NiAl(110) coating on baddeleyite-structured ZrO2(001); r2SCAN+rVV10; spacing 1.54 Å
ZnPS3/InSe vdW heterojunction; r2SCAN+rVV10; binding energy 12.4 meV/Å²; spacing 3.52 Å; interface dipole -0.0377 eV
Ca(110)/AlGaN2(100) [wurtzite (11-20)]; r2SCAN+rVV10; shortest distance across 2.22 Å; interface dipole -1.48 eV
Pm-3m MgPd(111) on P-3m1 CaZn2P2(0001); r2SCAN+rVV10 with HSE06 band edges (remark: this method failed a lab check: a barrier's change between two metals on one substrate); electron barrier 1.14 eV; hole barrier 0.354 eV
film of Y3Ge4(001) on hexagonal Si3N4(10-10); r2SCAN+rVV10 with HSE06 band edges (remark: this method failed a lab check: a barrier's change between two metals on one substrate); electron barrier 3.55 eV; hole barrier 2.24 eV
RbNdO2(10-14)/cubic LaAlO3(110), fit 3; r2SCAN+rVV10; work of separation 0.943 J/m²; shortest distance across 2.25 Å; interface dipole -1.64 eV
Ni(001) coating on LiF(001); r2SCAN+rVV10 (remark: this method failed a lab check: a work of adhesion's change between two substrates); work of separation 0.420 J/m²; work of adhesion (at most twice the metal's surface energy) 0.419 J/m²; contact angle 149 degrees
Bi2O3(010)/MgS(100) heterostructure; r2SCAN+rVV10 with HSE06 band edges; valence offset (film less substrate) -0.794 eV; conduction offset (film less substrate) -1.57 eV
W(110) coating on ZnF2(110); r2SCAN+rVV10; spacing 2.07 Å
chalcopyrite ZnGeP2 in I-42d; an optimally tuned hybrid with spin-orbit coupling; theoretical band gap 1.89 eV; vs experimental value: band gap 2.0 eV (single crystal, absorption edge and electroreflectance)
Rb2O(111)/InP(111)A, fit 3; r2SCAN+rVV10; work of separation 0.860 J/m²; shortest distance across 1.61 Å; interface dipole -3.18 eV
Ge2Sb2Te5(0001)/AgLaOS(103) heterostructure; r2SCAN+rVV10 with HSE06 band edges; valence offset (film less substrate) 0.699 eV; conduction offset (film less substrate) -1.36 eV